Simulation summary

Crystal, Space group, Case, Theory, Remark, Theoretical band-gap energy [eV], experiment
rhombohedral Li2Pt3Si, R-3m, -, r2SCAN, -, 0.00, -
tetragonal Fe2As (diiron arsenide), P4/nmm, -, r2SCAN, -, 0.00, "band gap 0 eV (metallic, no gap)"
monoclinic Ge2SiS6, C2/c, -, G0W0 with spin-orbit coupling, -, 3.34, -
orthorhombic Ag2PbGeSe4, I222, -, r²SCAN+rVV10, -, 0.25, -
LiZn14Ge16SbO48, R3, no spin, r²SCANh, -, 2.66, -
orthorhombic Ba4Dy2Cu6NiO15, Cmmm, -, r2SCAN, 4f levels left out, 0.00, -
orthorhombic PbIn4Te7, Pmn2_1, -, HSE06, -, 2.16, -
NbPdTe5, Pnma, -, r²SCAN+rVV10, -, 0.00, -
rhombohedral InSnTe, R-3m, -, HSE06, -, 0.33, -
rhombohedral Tl2BaO2, R-3m, -, HSE06, -, 2.37, -
Te2O5, P21, -, HSE06 with spin-orbit coupling, -, 3.16, -
AlGeP, P3m1, -, r2SCAN, -, 0.99, -
tetragonal CaZnSi2P4, I-4, -, HSE06, -, 1.84, -
monoclinic Li16Fe8GaB7O32, C2, -, HSE06, -, 4.25, -
tetragonal MgGeTeO6, P4_2nm, -, HSE06, -, 3.10, -
tetragonal CuIn5Se8, P-42m, -, HSE06, -, 1.12, CuIn5Se8 (P-42m): band gap 1.32 eV (film)
monoclinic Bi4TeS5, P2_1/m, -, HSE06, -, 1.32, -
rhombohedral Sr3WO6 (tristrontium tungstate), R-3, -, HSE06, -, 4.81, -
Cu2ZnSnS4, I-4, -, HSE06, -, 1.31, -
rhombohedral SrHgS2, R-3m, -, HSEsol, -, 3.19, -
tetragonal Ag2ZnGeS4, I-42m, -, an optimally tuned hybrid with spin-orbit coupling, -, 2.03, band gap 2.5 eV (tetragonal)
monoclinic K2CeO3, C2/m, -, HSE06, -, 4.20, -
M-yttrium tantalate, C2/c, -, r2SCAN, -, 4.66, band gap 5.0 eV (transmittance)
monoclinic Be8Si8BiSb15, C2, -, HSEsol, -, 0.83, -
tetragonal SrTiN2, P4/nmm, start: r²SCAN, GW (G₀W₀@r²SCAN), -, 2.06, "band gap 1.63 eV (polycrystal, optical absorption edge)"
Ca2GeN2, P42/mbc, -, r2SCAN, -, 0.00, -
monoclinic Cu2CdGeTe2S2, C2, -, HSE06 with spin-orbit coupling, -, 0.96, -
hexagonal DyCuSn, P6_3mc, -, r2SCAN, 4f levels left out, 0.00, -
wurtzite-stannite Li2CdGeS4, -, -, G0W0 with spin-orbit coupling, -, 4.07, band gap 3.15 eV
orthorhombic Sc3SiS2, Cmcm, -, HSE06, -, 0.00, -
orthorhombic LiNiSnO4, Imma, -, HSE06, -, 2.21, -
monoclinic CuCdGaSe3, Cm, -, HSE06, -, 0.83, -